{"formula": "rocksalt hafnium monocarbide", "case": "ε_biax = +3% in the (111) plane, all other strains zero", "xc": "PET-OMAD-S (machine-learned potential)", "E_strained − E_unstrained [meV per atom]": 36.29, "direction-averaged in-plane stress σip (positive for tension) [GPa]": 15.43}
{"formula": "MgHfRuRh", "sg": "#216", "xc": "hybrid DFT (HSE06)", "compression modulus [GPa]": 172}
{"formula": "Cu2VTe3S", "sg": "#8", "xc": "DFT (r2SCAN)", "remark": "doubtful: it includes the strain energy of another functional's geometry", "E_mix (ref. Cu2VS4 and Cu2VTe4, both P-42m) [meV per atom]": -13.66}
{"formula": "ZrNb2Si2C5", "sg": "#160", "xc": "PET-OMat-S (machine-learned potential)", "remark": "without LO-TO splitting", "top zone-centre optical mode [cm-1]": 797}
{"formula": "ordered In0.4Al0.6As0.4Sb0.6", "sg": "#160", "xc": "TASK", "calculated direct gap Eg,dir [eV]": 1.090}
{"formula": "Cd2ZnSeS2", "sg": "#36", "xc": "Stillinger-Weber (force field)", "volume per atom [A^3/atom]": 24}
{"formula": "K5AuO2Se", "sg": "#123", "xc": "BLYP", "remark": "doubtful", "electron effective mass m* [m₀]": 0.57}
{"formula": "CuZn2GaTe4", "sg": "I-42m", "case": "-0.8% biaxial strain in the (100) plane", "xc": "optB88-vdW", "calculated E_gap [eV]": 0.5}
{"formula": "ordered In0.5Ga0.25Al0.25Sb0.5As0.25P0.25", "sg": "#8", "xc": "DFT (PBEsol)", "volume per atom [A^3/atom]": 28}
{"formula": "Zn7Se4S2Te", "sg": "#8", "case": "strained +5.4% in shear between [001] and [010]", "xc": "DFT (PBEsol)", "E_strained − E_unstrained [meV per atom]": 8.104, "shear stress τ [GPa]": 2.174}
{"formula": "CsRbHOCl", "sg": "#1", "case": "+0.75% (001) biaxial strain", "xc": "G0W0+BSE", "binding energy Eb of the lowest-energy direct exciton [eV]": 1.109, "energy of the first bright exciton [eV]": 4.970, "RI at 589 nm (incl. excitons)": 1.618}
{"formula": "K3AuSeS", "sg": "R3c", "xc": "DFT (r2SCAN)", "direction-averaged optical dielectric constant": 3.432, "directionally averaged long-wavelength refractive index": 1.853, "optical anisotropy Δn (ne − no)": 0.342}
{"formula": "HfPd2P2", "sg": "#164", "xc": "LAK", "volume per atom [A^3/atom]": 17}
{"formula": "Li2ZrF6", "sg": "P-31m", "xc": "DFT (r2SCAN)", "calculated direct gap Eg,dir [eV]": 7.574}
{"formula": "rhombohedral lanthanum orthoferrite", "case": "-1.2% (0001) biaxial strain", "xc": "PBEsol+SOC", "mean density of states in a window of roughly ±0.2 eV centred on EF [states/eV per atom]": 0.643, "maximum atom-resolved spin moment [μ_B]": 2.969, "largest absolute orbital contribution to an atom's magnetic moment [μ_B]": 0.068, "lab value": "unstrained LaFeO3 (Pnma): ordered moment 4.4 μB (for Fe, 110 K, neutron powder diffraction)"}
{"formula": "AlYPd2", "sg": "#123", "xc": "PET-OMat-S (machine-learned potential)", "compression modulus [GPa]": 102}
{"formula": "γ-tungstic oxide", "case": "at a pressure of 5 GPa", "xc": "PET-OMAD-S (machine-learned potential)", "remark": "without LO-TO splitting", "top zone-centre optical mode [cm-1]": 1049}
{"formula": "CrFe4Cu", "sg": "#216", "xc": "DFT (r2SCAN)", "mass per unit volume [g/cc]": 7.183, "⟨dNN⟩ [Å]": 2.532, "length of lattice vector a [Å]": 6.792, "average distance from the Cu site to its 16 nearest neighbors [Å]": 2.848}
{"formula": "TiFeCo3Au", "sg": "R3m", "xc": "r2SCAN+rVV10", "remark": "doubtful", "mean density of states in a window of roughly ±0.4 eV centred on EF [states/eV per atom]": 0.762, "DOS spin polarization near EF [%]": -41.82, "maximum atom-resolved spin moment [μ_B]": 2.857, "E_mix (ref. TiCo4Au and TiFe4Au, both F-43m) [meV per atom]": -38.40}
{"formula": "Mg3ScGaO6", "sg": "#160", "xc": "r2SCAN+D3(BJ)-ATM", "calculated E_gap [eV]": 3.4}
{"formula": "NaMgSb", "sg": "F-43m", "xc": "WC", "C44 [GPa]": 20.89, "ν_VRH": 0.245, "polycrystalline longitudinal sound velocity [km s⁻¹]": 4.323, "polycrystalline shear wave velocity [km s⁻¹]": 2.512, "Debye temperature from elastic constants [K]": 273.9}
{"formula": "Be3CdTe4", "sg": "Cm", "xc": "DFT (r2SCAN)", "electron effective mass m* [m₀]": 0.45}
{"formula": "BiSAt", "sg": "#11", "xc": "hybrid DFT (HSE06)", "volume per atom [A^3/atom]": 40}
{"formula": "TaMo2Mn", "sg": "#71", "xc": "DFT (r2SCAN)", "formation enthalpy [eV atom⁻¹]": 0.1}